1. CsGaO2 (#227): HSE06 V/N 19 Å3/atom
2. grossite (monocalcium dialuminate): r2SCAN0 V/N 12 Å3/atom; vs measured: volume 12.40 Å³/atom (diffraction)
3. CsNbN2 (Fd-3m): r2SCAN V/N 22 Å3/atom
4. LaVO4 (lanthanum orthovanadate) (#88): r2SCAN+rVV10 V/N 13 Å3/atom; vs measured: LaVO4 (P21/c): volume 13.90 Å³/atom (293 K, diffraction)